SrSnO2 (P4mm) by rev-vdW-DF2 => average volume per atom 16.9 Å3/atom
rhombohedral Al$_{2}$Ga$_{2}$InP$_{5}$ (R3m, rhombohedral) by DFT (PBEsol) (remark: doubtful) => m$_{e}$* 0.36 m_e
GeBiSbTe₄, ultrathin sheet by DFT (PBE) (remark: doubtful) => ionisation energy 5.11 eV
NiRhAl2 (P4/mmm) by DFT (r2SCAN) => theoretical band gap E$_{g}$ 0.00 eV
WS2, sheet, +1% uniaxial strain along a shortest lattice vector, other dimensions held by DFT (r2SCAN) (remark: without LO-TO splitting) => ω$_{max}$(Γ) 434 cm-1
trigonal HfSe$_{2}$ (P$\bar{3}$m1, trigonal), at 2 GPa by PBE+D3(BJ) => cell length a 3.677 Å, lattice parameter c 5.913 Å, theoretical density 8.068 g cm⁻³, avg. NN distance r$_{NN}$ 2.656 Å, average nearest-neighbor distance at the 6-coordinate Hf site 2.656 Å [expt.: HfSe2 (C6, P-3m1) at ambient pressure: a = 3.733, c = 6.146 Å; HfSe2 (P-3m1) at ambient pressure: density 7.46 g/cm³]
rock-salt AgBr (Fm-3m) by hybrid DFT (HSE06) => theoretical band gap E$_{g}$ 1.85 eV [expt.: band gap 2.5 eV (powder, UV-vis diffuse reflectance)]
hexagonal ZrWS$_{2}$Te$_{2}$ (P$\bar{6}$m2, hexagonal) by optB88-vdW => elastic stiffness coefficient c$_{33}$ 51.55 GPa, elastic stiffness coefficient c$_{44}$ 11.09 GPa
tetragonal Al$_{7}$Ni (I4/mmm, tetragonal) by DFT (PBE) => density of electronic states g(E) within roughly 0.2 eV on either side of the Fermi level 0.324 states/eV per atom
GaNbSe4 (P2/m), +0.8% biaxial strain in the (100) plane by PBE+D3(BJ) => density of electronic states g(E) within roughly 0.2 eV on either side of the Fermi level 0.357 states/eV per atom, E(ε) − E(0) 0.836 meV/atom, average in-plane stress (tensile positive) 0.739 GPa
monoclinic TiHfMg$_{4}$O$_{8}$ (C2/m, monoclinic) by r²SCAN+rVV10 => theoretical E$_{g}$^dir 3.430 eV
trigonal Al$_{2}$LuScO$_{6}$ (P$\bar{3}$m1, trigonal) by DFT-LDA => average volume per atom 10.5 Å3/atom